{"formula": "monoclinic dibismuth tetroxide", "sg": "C2/c, monoclinic", "case": "-2.4% uniaxial deformation along [100]", "xc": "PET-OMat-S (machine-learned potential)", "remark": "without LO-TO splitting", "highest Γ-point phonon frequency [cm-1]": 642}
{"formula": "tetragonal RuPdNi2", "sg": "P4/mmm, tetragonal", "case": "fixed MnPdNi2 cell", "xc": "GGA-PBEsol", "remark": "without LO-TO splitting", "highest Γ-point phonon frequency [cm-1]": 266}
{"formula": "Cd2MgSeTe2", "sg": "Imm2", "xc": "r²SCAN", "remark": "without LO-TO splitting", "highest Γ-point phonon frequency [cm-1]": 266}
{"formula": "tetragonal MoCuAl2", "sg": "P4/mmm, tetragonal", "xc": "r²SCAN", "remark": "without LO-TO splitting", "highest Γ-point phonon frequency [cm-1]": 379}
{"formula": "monoclinic Cs4SiGeS6", "sg": "Cm, monoclinic", "case": "at 2 GPa", "xc": "PET-MAD-S 1.6+D3(BJ) (machine-learned potential)", "remark": "without LO-TO splitting", "highest Γ-point phonon frequency [cm-1]": 587}
{"formula": "PbSnTe2", "sg": "R3m", "xc": "DFT-LDA", "remark": "without LO-TO splitting", "highest Γ-point phonon frequency [cm-1]": 140, "experiment": "Pb0.5Sn0.5Te (alloy, cubic rocksalt, Fm-3m): highest zone-centre phonon = 41.13 cm⁻¹ (300 K, inelastic neutron scattering)"}
{"formula": "monoclinic Ba3Sr3P3ICl2", "sg": "Cm, monoclinic", "xc": "HSE", "remark": "without LO-TO splitting", "highest Γ-point phonon frequency [cm-1]": 248}
{"formula": "rhombohedral MgHg4Se5", "sg": "R3m, rhombohedral", "case": "fixed MgCd4Se5 cell", "xc": "PET-MAD-S 1.6 (machine-learned potential)", "remark": "without LO-TO splitting", "highest Γ-point phonon frequency [cm-1]": 302}
{"formula": "TeSe3O8", "sg": "Ama2", "case": "-3% uniaxial strain along [010], other dimensions held", "xc": "PET-OMat-S+D3(BJ) (machine-learned potential)", "remark": "without LO-TO splitting", "highest Γ-point phonon frequency [cm-1]": 860}
{"formula": "orthorhombic Ti2WMoS2Se6", "sg": "Pmm2, orthorhombic", "case": "(010) plane strained biaxially by +1%", "xc": "rVV10", "remark": "without LO-TO splitting", "highest Γ-point phonon frequency [cm-1]": 360}
{"formula": "hexagonal cobalt cyanamide", "sg": "P63/mmc, hexagonal", "xc": "HSE", "remark": "without LO-TO splitting", "highest Γ-point phonon frequency [cm-1]": 2046}
{"formula": "TlScF6", "sg": "R-3", "case": "at 5 GPa", "xc": "DFT-LDA", "remark": "without LO-TO splitting", "highest Γ-point phonon frequency [cm-1]": 583}
{"formula": "tetragonal TiPt5P", "sg": "P4/mmm, tetragonal", "xc": "PET-OMat-S (machine-learned potential)", "remark": "without LO-TO splitting", "highest Γ-point phonon frequency [cm-1]": 325}
{"formula": "orthorhombic Ti3Co", "sg": "Immm, orthorhombic", "case": "[100]–[001] shear strain: +4.5%", "xc": "HSE", "remark": "without LO-TO splitting", "highest Γ-point phonon frequency [cm-1]": 302}
{"formula": "rhombohedral NaLaIn2I6", "sg": "R3, rhombohedral", "xc": "PET-OMAD-S (machine-learned potential)", "remark": "without LO-TO splitting", "highest Γ-point phonon frequency [cm-1]": 119}
{"formula": "trigonal Co2SnSi2", "sg": "P-3m1, trigonal", "xc": "PET-OMAD-S (machine-learned potential)", "remark": "without LO-TO splitting", "highest Γ-point phonon frequency [cm-1]": 432}
{"formula": "trigonal ZrSnSe2Te2", "sg": "P3m1, trigonal", "case": "fixed ZrTiSe2Te2 cell", "xc": "rVV10", "remark": "without LO-TO splitting", "highest Γ-point phonon frequency [cm-1]": 238}
{"formula": "3R-niobium(IV) sulfide", "case": "(0001) plane strained biaxially by -1%", "xc": "rVV10", "remark": "without LO-TO splitting", "highest Γ-point phonon frequency [cm-1]": 372, "experiment": "unstrained NbS2 (3-layer polytype, R3m): highest zone-centre phonon = 450 cm⁻¹ (Raman spectroscopy)"}
{"formula": "tetragonal Sr2ZnTe2F2", "sg": "P-4m2, tetragonal", "case": "(100) plane strained biaxially by +1.2%", "xc": "r²SCAN", "remark": "without LO-TO splitting", "highest Γ-point phonon frequency [cm-1]": 275}
{"formula": "rhombohedral Sr2PtPd3", "sg": "R-3m, rhombohedral", "xc": "HSE", "remark": "without LO-TO splitting", "highest Γ-point phonon frequency [cm-1]": 208}
{"formula": "rhombohedral In3GaSe3S", "sg": "R3m, rhombohedral", "case": "at 1 GPa", "xc": "r2SCAN+D3(BJ)", "remark": "without LO-TO splitting", "highest Γ-point phonon frequency [cm-1]": 283}
{"formula": "monoclinic HgN2", "sg": "C2/m, monoclinic", "xc": "GGA-PBEsol", "remark": "without LO-TO splitting", "highest Γ-point phonon frequency [cm-1]": 2375}
{"formula": "hexagonal Zr4GaSiC2", "sg": "P-6m2, hexagonal", "xc": "GGA-PBEsol", "remark": "without LO-TO splitting", "highest Γ-point phonon frequency [cm-1]": 573}
{"formula": "rhombohedral LaBiGa2O6", "sg": "R3, rhombohedral", "xc": "SG4", "remark": "without LO-TO splitting", "highest Γ-point phonon frequency [cm-1]": 684}
{"formula": "TaPt2Ni", "sg": "I-4m2", "xc": "GGA-PBEsol", "remark": "without LO-TO splitting", "highest Γ-point phonon frequency [cm-1]": 203}
{"formula": "tetragonal Hf4PdGa", "sg": "I422, tetragonal", "xc": "PET-MAD-S 1.6 (machine-learned potential)", "remark": "without LO-TO splitting", "highest Γ-point phonon frequency [cm-1]": 241}
{"formula": "trigonal In2SiSTe2", "sg": "P3m1, trigonal", "xc": "HSE", "remark": "without LO-TO splitting", "highest Γ-point phonon frequency [cm-1]": 288}
{"formula": "SrCO3", "sg": "Imm2", "xc": "DFT-LDA", "remark": "without LO-TO splitting", "highest Γ-point phonon frequency [cm-1]": 1481, "experiment": "SrCO3 (Pnma): highest zone-centre phonon = 1546 cm⁻¹ (298 K, Raman spectroscopy)"}
{"formula": "CsCl-type LiHg", "xc": "PET-OMAD-S (machine-learned potential)", "remark": "without LO-TO splitting", "highest Γ-point phonon frequency [cm-1]": 281}
{"formula": "orthorhombic TiMoSi", "sg": "Ima2, orthorhombic", "xc": "PET-MAD-S 1.6 (machine-learned potential)", "remark": "without LO-TO splitting", "highest Γ-point phonon frequency [cm-1]": 423}
{"formula": "monoclinic Mo3WO12", "sg": "Cm, monoclinic", "xc": "GGA-PBEsol", "remark": "without LO-TO splitting", "highest Γ-point phonon frequency [cm-1]": 1008}
{"formula": "cubic Ca2AuGa", "sg": "Fm-3m, cubic", "xc": "WC", "remark": "without LO-TO splitting", "highest Γ-point phonon frequency [cm-1]": 202}